DFT results

| Crystal | Space group | Functional | Lattice constant a [Å] | Lattice constant b [Å] | Lattice constant c [Å] | Β of the conventional cell [°] | experiment |
|---|---|---|---|---|---|---|---|
| monoclinic In₅RbS₈ | C2/m | r2SCAN | 19.12 | 3.883 | 9.346 | 103.1 | a = 18.953, b = 3.846, c = 9.208 Å (cell quoted from ICSD 40877, on the paper's own axes) |